DFT results

Formula	Symmetry	Case	Functional	Remark	Result	lab value
CuInSb	I4mm	-	rev-vdW-DF2	-	volume per atom 21.8 A^3/atom	-
TaTiCrC	P-3m1	-	PET-OMat-S (machine-learned potential)	-	formation energy -0.20 eV atom⁻¹	-
La4PbSb2	I-42d	+0.8% biaxial strain in the (001) plane	SevenNet-0 (machine-learned potential)	-	volume per atom 33.7 A^3/atom	-
GeSi2O6	C222	uniaxial strain ε = -0.5% along [001]	PET-OMat-S (machine-learned potential)	-	volume per atom 14.9 A^3/atom	-
PtPdNi2	I-4m2	-	GGA-PBE	-	magnetic moment per atom 0.53 Bohr magnetons per atom	-
MgCd2	Fd-3m	-	PET-OMAD-S (machine-learned potential)	-	shear modulus (VRH average) 15.18 GPa; VRH Young's modulus 41.63 GPa; elastic stiffness coefficient c11 64.91 GPa; elastic stiffness coefficient c12 48.17 GPa; elastic stiffness coefficient c44 22.61 GPa; Poisson's ratio νH in the Hill approximation 0.371	-
CoPt	Pm-3m	-	vdW-DF-cx	doubtful: it includes the strain energy of another functional's geometry	formation energy 0.11 eV atom⁻¹	CoPt (P4/mmm): formation enthalpy -0.139 eV/atom (ordered)
LiCl	P63mc	-	rSCAN	-	volume per atom 20.6 A^3/atom	LiCl (Fm-3m): volume 17.00 Å³/atom (diffraction)
ordered AlP0.5As0.5	P3m1	-	GGA-PBE	-	elastic stiffness coefficient c33 155.4 GPa; elastic stiffness coefficient c44 35.53 GPa; Poisson's ratio νH in the Hill approximation 0.256; empirically estimated Vickers hardness 6.497 GPa; longitudinal sound speed in the polycrystalline material 6.631 km s⁻¹; polycrystalline transverse sound velocity 3.799 km s⁻¹	-
CuO	-	two-dimensional (2D) nanosheet	SevenNet-0 (machine-learned potential)	doubtful; without LO-TO splitting	highest optical phonon frequency at Γ 479 1/cm	-
MgTiNi2Bi2	R3m	-	GGA-PBEsol	doubtful: the gap is so narrow that the bands may be crossed or inverted	calculated band gap 0.05 eV	-
GeSb2S4	I-4m2	-	GGA-PBE	-	formation energy -0.16 eV atom⁻¹	-
GeSb2Te4	R-3m	uniaxial strain ε = -1% along [1-100]	GGA-PBEsol	-	calculated band gap 0.00 eV	-
SrAl2TiO6	P4/mmm	on the lattice of SrAl2ZrO6	HSE03	-	calculated direct band gap 1.452 eV	-
LaAgW2O8	C2/m	-	PW91	doubtful: it includes the strain energy of another functional's geometry	formation energy -2.34 eV atom⁻¹	-
BaPbTi2O6	Fm-3m	-	GW (G₀W₀@PBE)	-	calculated band gap 3.18 eV	-
Pb2SbPO6	Pmm2	-	GGA-PBEsol	-	formation energy -1.44 eV atom⁻¹	-
BiCrTiO5	C2/m	-	r²SCAN	-	highest spin moment of any atom 2.830 μ_B	-
Ce3HfO8	P4/mmm	-	LAK	doubtful	hole eff. mass (directional harmonic avg.) 1.538 m_e	-
BeCd2ZnSe4	Pm	-	mBJ	-	CBM effective mass 0.20 m_e	-
ZnBi2O6	P42/mnm	+2% (001) biaxial strain	PET-OMat-S (machine-learned potential)	-	strain energy 5.572 meV/atom; mean in-plane normal stress in the tension-positive convention 3.230 GPa	-
HfSe2	-	two-dimensional (2D) nanosheet	GGA-PBE	-	E_vac − E_VBM 5.60 eV	-
Al2NP	P3m1	(0001) plane strained biaxially by +2.4%, remaining dimensions unchanged	PET-OMat-S (machine-learned potential)	without LO-TO splitting	highest optical phonon frequency at Γ 608 1/cm	-
FeMnNi	I4mm	-	PET-OMat-S (machine-learned potential)	not the ground state	formation energy 0.02 eV atom⁻¹	-
Pt2Sb	P4/nmm	-	SevenNet-l3i5 (machine-learned potential)	-	volume per atom 18.7 A^3/atom	-
Lu4PdGe8	Pmm2	-	r²SCAN	-	calculated band gap 0.00 eV	-
LiCr3O8	Pnnm	-	GGA-PBEsol	not the ground state	incompressibility 50 GPa	-
WMo3SeTe7	-	two-dimensional (2D) nanosheet	PET-MAD-S 1.6 (machine-learned potential)	doubtful: it includes the strain energy of another functional's geometry	formation energy -0.25 eV atom⁻¹	-
N-phase NaNbO3	-	+1.6% (0001) biaxial strain	WC	-	volume per atom 12.3 A^3/atom	unstrained NaNbO3 (R3c): volume 11.93 Å³/atom (84 K, diffraction)
Ti	Fm-3m	-	GGA-PBEsol	-	D(EF) 1.653 states/eV per atom; mean magnitude of the group velocity on the Fermi surface 3.617 10⁵ m/s; shear modulus (VRH average) 36.63 GPa; VRH Young's modulus 99.27 GPa; elastic stiffness coefficient c11 139.3 GPa; elastic stiffness coefficient c12 101.7 GPa	Ti (P63/mmc): shear modulus 45 GPa (polycrystal, 298 K, commercial purity, grade 1, typical, torsion); Ti (α (hcp), P63/mmc): Young's modulus 107 GPa (298 K)
h-BN	P63/mmc	-1.5% biaxial strain in the (0001) plane	rev-vdW-DF2	-	volume per atom 8.7 A^3/atom	unstrained BN (P63/mmc): volume 9.04 Å³/atom (diffraction)
W2TiGeSi5	I4mm	+1% (001) biaxial strain	PET-MAD-S 1.6 (machine-learned potential)	-	volume per atom 14.0 A^3/atom	-